First-principles data

monoclinic Nb₃WSi₂ [C2] / LAK / atomic volume: 16.4 Å^3/atom
hexagonal Mn₃Sn [P6₃/mmc], moments aligned ferromagnetically / DFT (PBE) (remark: doubtful) / density of states within about 0.2 eV of the Fermi energy: 0.858 states/eV per atom / near-EF spin polarization: -1.52 %
orthorhombic Pb₂HfSnO₆ [Amm2] / DFT (PBEsol) / formation energy per atom: -2.08 eV per atom
Ag5PS4Cl2 [Amm2], -1.6% biaxial strain in the (010) plane / DFT (LDA) / atomic volume: 19.3 Å^3/atom [measured: unstrained Ag5PS4Cl2 (Amm2): volume = 21.53 Å³/atom (diffraction)]
CuAu-ordered GaAlAs2 [P-4m2], -1.5% uniaxial strain along [100] / HSE06@PBE / calculated direct gap Eg,dir: 1.941 eV
M'-YTaO4 [P2/c], at 10 GPa / DFT (PBE) / distance from Ta to its farthest first-shell neighbor: 2.216 Å / volume change: -6.240 %
trigonal Ga₂TeSe [P3m1], external pressure of 2 GPa / PBE+D3(BJ) / volume change: -5.607 %
triclinic Li₃Te₄TaO₁₂ [P1], -2.25% (001) biaxial strain / DFT (PBE) / reciprocal of the direction-averaged inverse hole effective mass: 2.916 m₀ / strain energy per atom: 2.448 meV atom⁻¹ / ⟨σ∥⟩ (tension positive): -1.035 GPa
titanium(III) nitride, +3% (110) biaxial strain / DFT (LDA) / density of states within about 0.2 eV of the Fermi energy: 0.419 states/eV per atom / Fermi velocity averaged over the Fermi surface: 6.975 10⁵ m/s / strain energy per atom: 31.28 meV atom⁻¹ / ⟨σ∥⟩ (tension positive): 17.51 GPa
monoclinic GeSiN₂O [Cm], +3% axial strain in the [010] direction / CHGNet 0.3.0+D3(BJ) (machine-learned potential) / atomic volume: 12.8 Å^3/atom
trigonal In₃GaSe₃S [P3m1], -0.8% (0001) biaxial strain / GW (G0W0 from PBEsol) / calculated band gap: 1.17 eV
orthorhombic Eu₂Mn₂Zn₃Sb [Cmcm] / PBE+U / atomic volume: 22.3 Å^3/atom